As measured, TeO2 (P41212) has a band gap of 3.69 eV (powder, 295 K, diffuse reflectance). At the HSE06 level, α-TeO2 shows a calculated band gap of 4.14 eV.
In the lab, SrZnSnSe4 (orthorhombic) shows a band gap of 1.82 eV. At the r2SCAN+rVV10 level, SrZnSnSe4 (I222, No. 23) shows a calculated band gap of 1.97 eV.
At the HSE06 level, Si2H2BrCl (Pm, No. 6) shows a calculated band gap of 3.43 eV.
According to DD-r2SCANH with spin-orbit coupling, RbNaZnTe2 (C2/m) has a calculated band gap of 3.53 eV.
According to HSE06, CuBO2 (I-42d, No. 122) has a calculated band gap of 2.89 eV.
According to evGW0, LiO2 (C2/m, No. 12) has a calculated band gap of 2.43 eV.
Experimentally, Tl2CdSe4 (I-4) has a band gap of 0.84 eV (thiogallate type). At the HSE06 level, Tl2CdSe4 (I-4, No. 82) shows a calculated band gap of 0.91 eV.
According to DD-r2SCANH with spin-orbit coupling, SrCdAsH (P3m1, No. 156) has a calculated band gap of 2.00 eV.
According to HSE06, ThBr2Cl2 (C2/m, No. 12) has a calculated band gap of 4.86 eV.
At the HSE06 level, K2Si2O5 (Cc) shows a calculated band gap of 6.14 eV.
According to r²SCAN, MgTiTeO6 (P312, No. 149) has a calculated band gap of 2.91 eV.
At the HSE06 level, Cd3AsI3 (Pm) shows a calculated band gap of 1.85 eV.
According to HSE06, GaPO3 (P21, No. 4) has a calculated band gap of 1.99 eV.
According to r²SCAN, Sr3RuRh5P6 (C2, No. 5) has a calculated band gap of 0.00 eV.
Experiment gives Ba3SiO (orthorhombic inverse perovskite, Pnma) a band gap of 0.62 eV (ceramic, 300 K, diffuse reflectance). At the HSE06 level, Ba3SiO (P63/m, No. 176) shows a calculated band gap of 1.14 eV.
At the HSE06 level, Cu2GaAlS4 (I-4, No. 82) shows a calculated band gap of 2.61 eV.
At the DD-r2SCANH with spin-orbit coupling level, Zn2PI (I-42d) shows a calculated band gap of 3.16 eV.
At the HSE06 level, SrCuI3 (I-4m2) shows a calculated band gap of 2.30 eV.
According to PBE, ThRuP (P63/mmc) has a calculated band gap of 0.00 eV.
According to HSE06, CsIBr2 (R-3m, No. 166) has a calculated band gap of 2.72 eV.
According to HSE06, Tl2TiO3 (Pnma) has a calculated band gap of 2.86 eV.
According to HSE06, Ce5Sm2O13 (R3m, No. 160) (remark: 4f levels left out) has a calculated band gap of 2.77 eV.
According to HSE06, KCdSb (P213, No. 198) has a calculated band gap of 1.22 eV.
According to r2SCAN+rVV10, WOSCl (C2, No. 5) has a calculated band gap of 0.92 eV.
Measurements on In2Te3 (α, F-43m) find a band gap of 1.1 eV (298 K). At the r2SCAN+rVV10 level, In2Te3 (Imm2, No. 44) shows a calculated band gap of 0.56 eV.
According to G0W0 with spin-orbit coupling, Cs2LiPO4 (Cmc21, No. 36) has a calculated band gap of 7.97 eV.
At the HSE06 level, HoZnCH (P4/nmm, No. 129) (remark: 4f levels left out) shows a calculated band gap of 0.63 eV.
According to r2SCAN+rVV10, AlB2-type ScZn2 has a calculated band gap of 0.00 eV.
At the r²SCAN level, KWO3 (Pm-3m, No. 221) shows a calculated band gap of 0.00 eV.
At the HSE06 level, Au3ScCl6 (P-31c, No. 163) shows a calculated band gap of 2.61 eV.
According to GW (G0W0@r2SCAN), GeSbTe2I (P-3m1) (start: r²SCAN) has a calculated band gap of 1.12 eV.
According to HSE06, NaIO2F2 (P2/c) has a calculated band gap of 5.61 eV.